With r2SCAN, we obtain for RbSrF3 [R3c] an atomic volume of 20.4 Å³/atom.
Calculations on niobium nickel boride (NbNiB) [Pnma] with PBE yield an atomic volume of 11.1 Å³/atom. As measured, NbNiB (Cmcm) has a volume of 11.41 Å³/atom (diffraction).
With r2SCAN, we obtain for manganese rhodium hydride (MnRh$_{2}$H$_{3}$) [Cmmm] an atomic volume of 8.1 Å³/atom.
Calculations on LiNiGa$_{2}$ intermetallic [Fm$\bar{3}$m] with PBE yield an atomic volume of 13.0 Å³/atom.
With r2SCAN, we obtain for lanthanum nickel iodide (La$_{2}$Ni$_{2}$I) [P$\bar{6}$m2] an atomic volume of 26.1 Å³/atom.
Calculations on LaScS3 [Pnma] with r2SCAN+rVV10 yield an atomic volume of 22.6 Å³/atom.
With r2SCAN0, we obtain for cubic barium fluoride an atomic volume of 19.6 Å³/atom. As measured, BaF2 (Fm-3m) has a volume of 19.86 Å³/atom (diffraction).
Calculations on UN [R-3m] with r2SCAN yield an atomic volume of 14.8 Å³/atom. Experiment gives UN (Fm-3m) a volume of 14.62 Å³/atom (diffraction).
Calculations on titanium nickel phosphide (TiNiP) [Pnma] with r2SCAN yield an atomic volume of 12.3 Å³/atom.
With PBE, we obtain for cobalt monophosphide [Pnma] an atomic volume of 11.5 Å³/atom. As measured, it has a volume of 11.66 Å³/atom (diffraction).
With PBE, we obtain for iridium germanide (Ir$_{3}$Ge$_{7}$) [Im$\bar{3}$m] an atomic volume of 16.9 Å³/atom.
With PBE, we obtain for yttrium arsenide (Y$_{3}$As$_{2}$) [P4/mbm] an atomic volume of 24.2 Å³/atom.
With PBE, we obtain for Lu$_{3}$Ni intermetallic [Pnma] an atomic volume of 24.0 Å³/atom.
With r2SCAN, we obtain for Tl$_{2}$TeBr$_{6}$ [I4/m] an atomic volume of 33.9 Å³/atom. Experimentally, Tl2TeBr6 (P4/mnc) has a volume of 33.10 Å³/atom (diffraction).
With r2SCAN+U, we obtain for calcium manganese oxide (Ca$_{4}$MnO$_{5}$) [I4/mmm] an atomic volume of 13.2 Å³/atom.
With r2SCAN, we obtain for lithium calcium vanadium oxide (LiCaVO$_{4}$) [Cmcm] an atomic volume of 12.7 Å³/atom.
With PBE0, we obtain for matlockite-type barium fluoride chloride an atomic volume of 23.6 Å³/atom. Measurements on it find a volume of 23.25 Å³/atom (diffraction).
With r2SCAN, we obtain for SrPt(CN)$_{4}$ [I4$_{1}$/a] an atomic volume of 16.6 Å³/atom.
With r2SCAN, we obtain for manganese iron silicide (Mn$_{3}$Fe$_{2}$Si$_{3}$) [P6$_{3}$/mcm] an atomic volume of 12.2 Å³/atom.
With r2SCAN, we obtain for strontium protactinium oxide (SrPa$_{2}$O$_{6}$) [Pnma] an atomic volume of 16.3 Å³/atom.
With r2SCAN+U, we obtain for LiCrO(SO$_{4}$) [P$\bar{1}$] an atomic volume of 10.6 Å³/atom.
Calculations on KSbSe$_{2}$ [C2/c] with r2SCAN yield an atomic volume of 33.5 Å³/atom. In experiments on KSbSe2 (P-1), the volume is 30.48 Å³/atom (diffraction).
Calculations on KCrO2 [P63mc] with PBE yield an atomic volume of 12.3 Å³/atom. Measurements on KCrO2 (R-3m) find a volume of 11.97 Å³/atom (diffraction).
With PBE, we obtain for GdCu2 [P6/mmm] an atomic volume of 19.0 Å³/atom.